According to r2SCAN, LaIrH$_{6}$ (F$\bar{4}$3m, cubic) has a mean atomic volume of 11.8 Å^3/atom. According to r²SCAN+rVV10, ordered TiSe$_{0.5}$S$_{1.5}$ (Cm, monoclinic) has a ΔH$_{f}$ of -1.46 eV/atom. At the r²SCAN+U level, PuVO$_{4}$ (I4$_{1}$/amd, tetragonal) shows a ΔH$_{f}$ of -3.05 eV/atom. At the r²SCAN+U level, Ba$_{8}$Co$_{6}$Nb$_{2}$O$_{23}$ (P$\bar{3}$m1, trigonal) (remark: the magnetic order is undecided) shows a magnetization M of 0.26 Bohr magnetons per atom. At the PBE level, RbCr$_{2}$O$_{4}$ (P2$_{1}$/m, monoclinic) shows a ΔH$_{f}$ of -1.93 eV/atom. At the r²SCAN+rVV10 level, K$_{2}$Mn(BO$_{3}$)$_{2}$ (R$\bar{3}$m, rhombohedral) shows a theoretical band gap of 1.24 eV. At the PBE level, Mg$_{2}$ZnNiO$_{4}$ (P4/mmm, tetragonal) shows a largest site-resolved magnetic moment of 1.36 μ_B, a magnetization of 0.00 T and an energy of the lowest non-ferromagnetic order relative to the ferromagnetic state of -319 meV per magnetic atom. According to r2SCAN, KRuO$_{3}$ (P6$_{3}$/mmc, hexagonal) has a mean atomic volume of 13.2 Å^3/atom. At the HSE06 level, PbSnS2 (Pmn21) shows a theoretical smallest direct band-gap energy E$_{g}$,dir of 0.24 eV. According to PBE, TbCrB4 (Cmmm) has a D$_{calc}$ of 7.14 g/cm^3, an energy relative to the most stable decomposition products of 5 meV atom⁻¹ and a N(E$_{F}$) of 0.05 per eV per atom. According to r²SCAN+rVV10, Na4Ag3Cl7 (R-3m) has a magnetization M of 0.00 Bohr magnetons per atom. According to r2SCAN, Al$_{2}$Ta$_{6}$O$_{11}$ (P$\bar{3}$m1, trigonal) has a D$_{calc}$ of 9.86 g/cm^3, an energy relative to the most stable decomposition products of -10 meV atom⁻¹ and an atomization energy per atom of 7.26 eV/atom. At the r²SCAN+U+rVV10 level, LiVI$_{3}$ (R3c, rhombohedral) shows a magnetization M of 0.60 Bohr magnetons per atom. At the r²SCAN+U level, LuFe2O4 (P2/m) shows a magnetization M of 0.00 Bohr magnetons per atom. When LuFe2O4 (charge-ordered layered rhombohedral-derived, R-3m) is measured, the saturation moment per atom is 0.4143 μB (magnetisation). According to PBE force theorem, MgMnGe (P4/nmm, tetragonal) (transition: Néel) has a Curie–Weiss temperature from the magnetic force theorem of 918 K. At the PBE level, MgH$_{2}$P$_{2}$O$_{5}$ (P$\bar{4}$, tetragonal) shows a ΔH$_{f}$ of -1.83 eV/atom. At the r²SCAN+U level, Ba$_{4}$Fe$_{2}$O$_{7}$ (P4/mmm, tetragonal) shows a largest site-resolved magnetic moment of 3.73 μ_B, a magnetization of 0.00 T and an energy of the lowest non-ferromagnetic order relative to the ferromagnetic state of -177 meV per magnetic atom. At the r2SCAN level, Gd$_{2}$BeO$_{4}$ (Pnma, orthorhombic) shows a theoretical band gap of 4.23 eV. According to r2SCAN, Gd2Ir5SnSi2 (P4/mbm) has a magnetization M of 1.42 Bohr magnetons per atom. According to r2SCAN, Co$_{3}$Pt (I4/mmm, tetragonal) has a D$_{calc}$ of 12.71 g/cm^3, an atomization energy per atom of 5.03 eV/atom and a N(E$_{F}$) of 0.796 per eV per atom. According to r²SCAN+U, FeF2 (P2/m) has a theoretical band gap of 2.69 eV. At the r²SCAN+U level, CsFe$_{2}$F$_{7}$ (Amm2, orthorhombic) shows a mean atomic volume of 15.5 Å^3/atom. At the r2SCAN level, Ba$_{2}$CaZr$_{2}$O$_{7}$ (Cc, monoclinic) shows a magnetization M of 0.00 Bohr magnetons per atom. According to r²SCAN+rVV10, RhBi$_{3}$ (Pnma, orthorhombic) has a magnetization M of 0.00 Bohr magnetons per atom. According to r²SCAN+U, CrReO$_{4}$ (I4$_{1}$md, tetragonal) (remark: the magnetic order is undecided) has a largest site-resolved magnetic moment of 2.33 μ_B, a magnetization of 0.19 T, a magnitude of the spin polarization at the Fermi level of 100 % and an energy of the lowest non-ferromagnetic order relative to the ferromagnetic state of -16.5 meV per magnetic atom. Measurements on CrReO4 (C2/m) find an ordered moment of 1.91 μB (for Cr, 2 K, neutron powder diffraction). According to r²SCANh, Li$_{5}$Ni$_{3}$O$_{8}$ (R$\bar{3}$m, rhombohedral) has a magnetization M of 0.06 Bohr magnetons per atom. According to r2SCAN, HfRu$_{3}$B (Pm$\bar{3}$m, cubic) has a shear elastic modulus of 156.9 GPa and a modulus of elasticity of 392 GPa. According to r²SCAN+U, with Eu²⁺ and U = 5 eV, EuNi$_{4}$Cu (P6$_{3}$/mmc, hexagonal) has a bottom of the unoccupied 4f states (r2SCAN+U) of 8.8 eV and an uppermost filled 4f level position calculated with r2SCAN + Hubbard U of -0.6 eV. According to r2SCAN, rock-salt mercury(II) telluride has a D$_{calc}$ of 9.65 g/cm^3, an energy relative to the most stable decomposition products of 151 meV atom⁻¹, an atomization energy per atom of 1.42 eV/atom and a N(E$_{F}$) of 0.63 per eV per atom. As measured, HgTe (F-43m) has a cohesive energy of 1.64 eV per atom. As measured, HgTe (cubic, F-43m) has a density of 8.09 g/cm³. According to PBE, MgNi$_{2}$Si (Pmmn, orthorhombic) has a mean atomic volume of 13.7 Å^3/atom. At the r2SCAN level, CdI2-type TiCl2 (P-3m1) shows a largest site-resolved magnetic moment of 1.43 μ_B and a magnetization of 0.00 T. At the r²SCAN+rVV10 level, Li$_{2}$MnI$_{4}$ (Cmmm, orthorhombic) shows a D$_{calc}$ of 4.60 g/cm^3, an energy relative to the most stable decomposition products of 1 meV atom⁻¹ and an atomization energy per atom of 2.92 eV/atom.